First-principles data

C$_{8}$H$_{24}$In$_{2}$N$_{2}$ [P2$_{1}$/c, #14], at the lattice parameters of C$_{8}$H$_{24}$Al$_{2}$N$_{2}$
functional: HSE06+D3
computed smallest direct gap: 5.505 eV

zinc metasilicate (ZnSiO$_{3}$) [Ibam, #72], uniaxial [001] strain of -2%
functional: GGA-PBEsol
computed smallest direct gap: 3.621 eV

chalcopyrite copper gallium telluride [I$\bar{4}$2d, #122]
functional: evGW@r2SCAN
computed smallest direct gap: 1.181 eV
observed: band gap = 1.24 eV (at about 300 K)

IGZO (InGaZnO$_{4}$) [R3m, #160], +1.5% (10$\bar{1}$0) biaxial strain
functional: DD-RSH-CAM
computed smallest direct gap: 4.136 eV
observed: unstrained InGaZnO4 (R-3m): band gap = 3.27 eV (powder, optical gap)

CSe2 [Pa-3], at 1.5 GPa
functional: HSEsol
computed smallest direct gap: 2.943 eV
directional harmonic mean hole mass ⟨1/m$_{h}$*⟩⁻¹: 0.836 m_e

ordered Sb$_{2}$S$_{1.5}$Se$_{1.5}$, free-standing 2D crystal, biaxial in-plane strain ε = +1%
functional: GGA-PBEsol
computed smallest direct gap: 1.024 eV

CdBH$_{5}$ [C2/c, #15]
functional: TASK
computed smallest direct gap: 3.448 eV

AlSb$_{2}$Se [P$\bar{1}$, #2], at the lattice parameters of InSb$_{2}$Se
functional: HSE06 hybrid DFT
computed smallest direct gap: 1.113 eV

Ba$_{2}$LaAcO$_{4}$I$_{2}$ [Amm2, #38]
functional: B3LYP
computed smallest direct gap: 5.101 eV
median optical excitation energy: 8.980 eV

ordered GaTe$_{0.5}$Se$_{0.5}$ [Ima2, #46], +3% (001) biaxial strain
functional: GW (G0W0 from HSE06)
computed smallest direct gap: 0.844 eV
observed: GaTe0.5Se0.5 (alloy, monoclinic, C2/m): band gap = 1.8 eV (nanostructure, photoluminescence)

C$_{18}$H$_{12}$N$_{6}$NiS$_{4}$ [P$\bar{1}$, #2], pressurized to 3 GPa
functional: HISS
computed smallest direct gap: 2.281 eV

Hg₃ZnBeTe₅ [Pm, #6]
functional: GW (G0W0 from r2SCAN)
computed smallest direct gap: 0.746 eV